Calculated properties

RuNi5Cu2 [P-6m2] / DFT-PBEsol / average volume per atom 11 Å^3/atom
SrAl2O4 [P21], -1.5% biaxial strain in the (010) plane, other dimensions held / DFT-HSE06 / calculated energy gap 6.1 eV [lab value: unstrained SrAl2O4 (P21): band gap = 6.5 eV]
Cs3SbO4 [Imm2] / SCAN0 / calculated direct band gap 5.383 eV
CsCl-type FeAl, uniaxial [110] strain of +2%, laterally clamped / DFT (LDA) / electronic density of states near the Fermi level (within about 0.2 eV) 1.159 states/eV per atom / mean Fermi velocity ⟨vF⟩ 3.040 10⁵ m/s / spin polarisation in the vicinity of the Fermi level -67.77 % / max. atomic spin moment ms 0.675 μB [lab value: unstrained FeAl (Pm-3m): ordered moment = 0 μB (for Fe)]
ScRhInAl4 [P4/mmm] / PET-OMat-S (machine-learned potential) / elastic constant C44 48.75 GPa / ν_VRH 0.264 / aggregate compressional wave velocity VP 5.842 km s⁻¹ / vt (polycrystal) 3.309 km s⁻¹ / Debye temperature ΘD from the average sound velocity 417.3 K
Ag2Cu2Al [Imm2], uniaxial [100] strain of -3%, laterally clamped / DFT-r2SCAN / average nearest-neighbour interatomic distance 2.619 angstrom / shortest Al nearest-neighbour distance 2.557 angstrom / distance from Al to its farthest first-shell neighbor 2.992 angstrom
Sr2PdAuIn4 [Amm2] / MACE-MPA-0 (machine-learned potential) / formation energy from the elements -0.6 eV/atom
NaHSe [C2/m] / HSE06+D3(BJ) (remark: doubtful: it includes the strain energy of another functional's geometry) / formation energy from the elements -0.6 eV/atom [lab value: NaHSe (II, R-3m): formation enthalpy = -27.8 kcal/mol, or -0.402 eV/atom]